Calculated properties

| Formula | Space group | Method | Result | experiment |
|---|---|---|---|---|
| rhombohedral BiI3 | R-3 | HSE06+D3 | calculated direct band gap 3.05 eV; crystal density 6.08 g/cm^3; decomposition energy (negative if stable) -145 meV atom⁻¹ | smallest direct gap 1.96 eV (single crystal, spectroscopic ellipsometry), density 5.8 g/cm³ (hexagonal layered) |
| Li2BaGeS4 | I-42m, no. 121 | hybrid DFT (HSE06) | calculated direct band gap 3.22 eV | band gap 3.66 eV (powder) |
| Pb6PtI14 | P-1, no. 2 | hybrid DFT (HSE06) | calculated direct band gap 2.26 eV | - |
| Na3NO4 | Pmn21, no. 31 | hybrid DFT (HSE06) | calculated direct band gap 5.38 eV | - |
| K2Zn2Be2Si3O11 | Imma, no. 74 | hybrid DFT (HSE06) | calculated direct band gap 5.53 eV | - |
| I-Cu2WS4 | - | hybrid DFT (HSE06) | calculated direct band gap 2.69 eV | - |
| Ca2V2O7 | C2/m | hybrid DFT (HSE06) | calculated direct band gap 4.94 eV | Ca2V2O7 (P-1): band gap 2.67 eV (powder, UV-visible absorption edge) |
| AgCuI2 | P4/nmm | hybrid DFT (HSE06) | calculated direct band gap 2.32 eV | - |
| CaPoO3 | Pnma, no. 62 | hybrid DFT (HSE06) | calculated direct band gap 4.53 eV | - |
| CdBr2 | I-42d, no. 122 | hybrid DFT (HSE06) | calculated direct band gap 3.74 eV | CdBr2 (R-3m): band gap 4.47 eV |
| TlBiO2(NO3)2 | I212121, no. 24 | hybrid DFT (HSE06) | calculated direct band gap 2.75 eV | - |
| Hf2Br6Cl | P-1, no. 2 | hybrid DFT (HSE06) | calculated direct band gap 1.24 eV | - |